[PET-OMAD-S+D3(BJ) (machine-learned potential)] Ti2HgCl4 [C2/m], at 1.5 GPa: mean atomic volume = 20.9 Å³/atom
[optB88-vdW] rhombohedral Cl6 Cs1 In1 K1 Lu1 [R3]: mean atomic volume = 32.9 Å³/atom
[mBEEF] hexagonal Cu1 Ge1 Hf1 [P63/mmc]: mean atomic volume = 15.4 Å³/atom
[HSE06+D3] rhombohedral Br1 F1 I1 La1 [R3m]: mean atomic volume = 29.8 Å³/atom
[vdW-DF3-opt2] α-carbon monoxide, at 0.5 GPa: mean atomic volume = 18.4 Å³/atom
[HSE06 hybrid DFT] monoclinic Co1 Cu4 Ni1 [P2/m] (remark: doubtful): mean atomic volume = 12.0 Å³/atom
[GGA-PBEsol] ScAlO3 [P21/m], +1.5% biaxial strain in the (100) plane: mean atomic volume = 12.0 Å³/atom; vs measured: unstrained ScAlO3 (Pnma): volume = 9.30 Å³/atom (293 K, diffraction)
[GGA-PBEsol] monoclinic Ge1 K2 Mg1 S2 Se2 [C2]: mean atomic volume = 24.8 Å³/atom
[PET-OMat-S (machine-learned potential)] TiCrN [P4/nmm]: mean atomic volume = 10.5 Å³/atom
[r2SCAN meta-GGA] orthorhombic Ba2 Ge1 Se4 [Ama2], biaxially strained by -2.4% in the (001) plane: mean atomic volume = 31.9 Å³/atom; vs measured: unstrained Ba2 Ge1 Se4 (P21/m): volume = 30.72 Å³/atom (diffraction)
[OFR2] trigonal Ba1 Ca1 Ga2 Zn2 [P-3m1]: mean atomic volume = 23.4 Å³/atom
[GGA-PBEsol] K2PtCl4 [P4/mmm]: mean atomic volume = 28.5 Å³/atom; vs measured: volume = 29.23 Å³/atom (diffraction)
[r²SCAN+SOC] MnP-type PtGe [Pnma]: mean atomic volume = 16.4 Å³/atom; vs measured: volume = 16.08 Å³/atom (diffraction)
[GGA-PBEsol] monoclinic Bi1 O4 Rb2 Sb1 [C2]: mean atomic volume = 20.8 Å³/atom
[r²SCAN+D3(BJ)] calcium metagermanate perovskite [Pnma], uniaxially strained by +1% along [001]: mean atomic volume = 10.3 Å³/atom; vs measured: unstrained CaGeO3 (Pnma): volume = 10.32 Å³/atom (diffraction)
[GGA-PBEsol] monoclinic Cd2 Mg4 O1 S5 [Cm]: mean atomic volume = 21.2 Å³/atom
[GGA-PBEsol] Ga5NP3As [Imm2]: mean atomic volume = 18.5 Å³/atom
[PET-OMAD-S (machine-learned potential)] rhombohedral N1 Y3 [R-3c]: mean atomic volume = 22.5 Å³/atom
[PET-OMAD-S (machine-learned potential)] monoclinic Ag1 La1 Mg1 P2 [Cm]: mean atomic volume = 21.3 Å³/atom
[r²SCAN-L] tetragonal Ag1 Cu6 Pt1 [P4/mmm]: mean atomic volume = 13.1 Å³/atom
[GGA-PBEsol] monoclinic Ca2 Hf1 P3 Sb1 Zr1 [Pm], at 4 GPa: mean atomic volume = 20.9 Å³/atom
[HSE12] CaCdGa3 [I-4m2]: mean atomic volume = 21.2 Å³/atom
[r2SCAN meta-GGA] Ba2PbS3 [P-3m1]: mean atomic volume = 30.9 Å³/atom
[PET-OMat-S (machine-learned potential)] tetragonal Al1 In1 N4 Sc2 [P4mm], biaxially strained by +2.25% in the (001) plane: mean atomic volume = 11.6 Å³/atom